zinc silicate (#121), under uniaxial strain of +0.5% in the [001] direction | PBEsol | total energy per atom referenced to zero strain 0.030 meV atom⁻¹ | σ_uniaxial (tensile > 0) 0.237 GPa
LiMgPtAs (#216) | r2SCAN | mean density of states in a window of roughly ±0.2 eV centred on EF 0.129 states/eV per atom | modulus of rigidity (Hill average) 25.71 GPa | modulus of elasticity (Hill average) 71.02 GPa | elastic tensor component C11 108.6 GPa | elastic tensor component C12 95.42 GPa | elastic tensor component C44 57.86 GPa
HfPtSSe₃ (#156) | MS1 (remark: doubtful: it includes the strain energy of another functional's geometry) | formation enthalpy -0.94 eV per atom
Mg₄RhAg (#123) | WC | lowest zone-center optical phonon frequency (negative if imaginary) 66.36 cm^-1
ordered In₀.₇₅Ga₀.₂₅Se₀.₅S₀.₅ (#160), (0001) in-plane biaxial strain of +1% | HSE06+D3(BJ) | theoretical smallest direct gap 1.284 eV | total energy per atom referenced to zero strain 1.709 meV atom⁻¹ | mean in-plane stress σ∥ (positive = tensile) 1.038 GPa
In₂H₂IBr₃ (#156) | rVV10 | formation enthalpy -0.32 eV per atom
ZnCd₂C₃N₆ (#12), at 16 GPa | N12 | mean atomic volume 10.6 Å3/atom
bismuth oxyselenide (#139), (100) in-plane biaxial strain of +3% | WC | total energy per atom referenced to zero strain 13.47 meV atom⁻¹ | mean in-plane stress σ∥ (positive = tensile) 4.028 GPa
Mo₃Co₃Al₂ (#155), at 4 GPa | PBEsol | lowest zone-center optical phonon frequency (negative if imaginary) 77.85 cm^-1
Mn₄FeGa (#12) | r2SCAN (remark: doubtful) | mean density of states in a window of roughly ±0.4 eV centred on EF 0.630 states/eV per atom | spin polarisation of the electronic states near the Fermi level -11.70 % | maximum local spin moment 3.758 μ_B
ordered Zr₁.₅Ti₀.₅NbN₃ (#156) | MACE-MPA-0 (machine-learned potential) (remark: without LO-TO splitting) | highest-frequency Γ mode without LO–TO splitting 622 cm^-1
Ba₂MgCu (#160) | MACE-MPA-0 (machine-learned potential) | formation enthalpy -0.01 eV per atom
Cs₄KCuO₂Se (#123) | r2SCAN (remark: without LO-TO splitting) | highest-frequency Γ mode without LO–TO splitting 618 cm^-1
GaSnSb (#164), under uniaxial strain of -1.5% in the [11̄00] direction | PBEsol (remark: without LO-TO splitting) | highest-frequency Γ mode without LO–TO splitting 239 cm^-1
AlB2-type hafnium diboride (#191), under uniaxial strain of +1.5% in the [112̄0] direction | r2SCAN | mean atomic volume 10.0 Å3/atom; vs experiment: unstrained HfB2 (P6/mmm): volume 9.90 Å³/atom (diffraction)
PdNi₂Sn (#123) | LDA (VWN) (remark: doubtful: the average over energy may be far from the value at the Fermi level itself, and can even change the other way) | mean density of states in a window of roughly ±0.2 eV centred on EF 0.595 states/eV per atom